Simulation summary

LiLaO2 (No. 123) by PBE+D3(BJ) (remark: without LO-TO splitting) -> highest optical phonon frequency at Γ 466 1/cm
ZnScGaO4 (No. 160) by GGA-PBEsol -> formation energy -2.43 eV per atom
CeAg2P2 (No. 129) by SCAN -> magnetic moment per atom 0.19 μB per atom
SrZrO3 (No. 63), -0.75% (001) biaxial strain by rigid-ion Morse (force field) -> atomic volume 13.9 Å³ per atom [observed: unstrained SrZrO3 (Pnma): volume 13.79 Å³/atom (diffraction)]
Ca3Hg2 (No. 127), under biaxial strain of +1.5% in the (110) plane, other dimensions fixed by GGA-PBE -> near-Fermi-level density of states (DOS, window half-width ≈ 0.2 eV) 0.809 states/eV per atom, energy difference ΔE with respect to the unstrained lattice 2.948 meV atom⁻¹, average in-plane stress (tensile positive) 0.965 GPa
HfZrVRe3 (No. 186), -1.5% (0001) biaxial strain by LDA -> near-Fermi-level density of states (DOS, window half-width ≈ 0.4 eV) 0.827 states/eV per atom
ZrWS4 (No. 10), under 1 GPa pressure by GFN1-xTB (tight binding) (remark: doubtful: it relaxed to a cell whose proportions differ from the given one's by over 8%) -> atomic volume 18.6 Å³ per atom
15R-SiC, strained +0.75% in shear between [0001] and [11-20] by GGA-PBEsol -> avg. NN distance rNN 1.884 Å, minimum first-shell coordination distance d_min of Si 1.883 Å, largest Si–ligand distance in the first coordination shell 1.895 Å
ScAlSi2O7 (No. 5), -0.75% (100) biaxial strain by GGA-PBE -> atomic volume 10.7 Å³ per atom
Cu11Ni (No. 187) by GGA-PBEsol -> atomic volume 11.2 Å³ per atom
Li2PbTa2O7 (No. 139) by PBE0@PBE -> calculated smallest valence-to-conduction band gap at the same k-point 5.362 eV
InGaAlSb3 (No. 44) by PW91 -> formation energy -0.17 eV per atom
La2Mn2SnO9 (No. 12) by r²SCAN -> magnetic moment per atom 0.43 μB per atom
K2Mn3Si5O14 (No. 2) by PBE+U -> atomic volume 13.5 Å³ per atom
C (No. 166), -0.8% (0001) biaxial strain by GFN1-xTB (tight binding) -> atomic volume 8.6 Å³ per atom [observed: unstrained C (Fd-3m): volume 5.67 Å³/atom (diffraction)]
ordered TiPtSi0.5Ge0.5 (No. 115) by GGA-PBEsol -> bulk elastic modulus 173 GPa
V3Nb3CN5 (No. 8) by GGA-PBE -> atomic volume 9.9 Å³ per atom
BaNa2S2 (P-3m1) by GGA-PBEsol -> orientationally averaged effective hole mass (harmonic average) 0.959 m₀, arithmetic mean of the Voigt and Reuss shear moduli 21.23 GPa, Young's modulus E in the Hill approximation 53.45 GPa, elastic stiffness coefficient c11 64.39 GPa, elastic stiffness coefficient c12 22.57 GPa
AlCu (No. 221), under 2 GPa pressure by r²SCAN -> calculated energy band gap 0.00 eV [observed: AlCu (body-centered orthorhombic) at ambient pressure: band gap 0 eV (metallic, no gap)]
NbBGe2 (No. 160) by GGA-PBE -> formation energy 0.14 eV per atom
Ti2Sn3O10 (Cmmm) by rigid-ion Morse (force field) -> lowest Γ-point phonon frequency excluding acoustic modes (imaginary reported as negative) 88.68 1/cm
NiCu2Zn (No. 123), -1.6% (001) biaxial strain by GGA-PBEsol -> lattice strain perpendicular to the (001) planes 1.837 %
CuPt-ordered Ga0.5Al0.5As by PBE+rVV10L -> calculated energy band gap 0.71 eV
NaCaAsO4 (No. 62), +3% (001) biaxial strain by PET-OMat-S (machine-learned potential) -> lowest Γ-point phonon frequency excluding acoustic modes (imaginary reported as negative) 74.57 1/cm
CsCl-type RhAl by GGA-PBE -> crystallographic density Dx 7.978 g/cm³, avg. NN distance rNN 2.599 Å, lattice parameter a 3.001 Å, mean distance between the aluminum site and the 8 closest atoms 2.599 Å [observed: density 8.1 g/cm³ (X-ray), a = 2.981 Å (B2)]
Ca2WReO6 (No. 225) by GGA-PBE -> calculated energy band gap 0.00 eV
Co2PBr (No. 187), -1% (0001) biaxial strain by GGA-PBEsol -> ⟨vF⟩ 2.138 10⁵ m/s, energy difference ΔE with respect to the unstrained lattice 2.175 meV atom⁻¹, average in-plane stress (tensile positive) -2.517 GPa
Sn2ZrNbO6 (No. 160) by GGA-PBEsol -> atomic volume 14.0 Å³ per atom
ordered AlP0.2As0.8 (No. 82), -4.5% (001) biaxial strain by PET-OMat-S+D3(BJ) (machine-learned potential) (remark: without LO-TO splitting) -> highest optical phonon frequency at Γ 449 1/cm
VMnN (I-4m2) by MACE-MPA-0 (machine-learned potential) (remark: without LO-TO splitting) -> highest optical phonon frequency at Γ 533 1/cm
TiSi3O8 (No. 5) by HSE -> calculated energy band gap 6.16 eV
C15 RbBi2 by revTPSS (remark: doubtful: the k-mesh, or the interpolation on it, may be too coarse) -> near-Fermi-level density of states (DOS, window half-width ≈ 0.2 eV) 0.656 states/eV per atom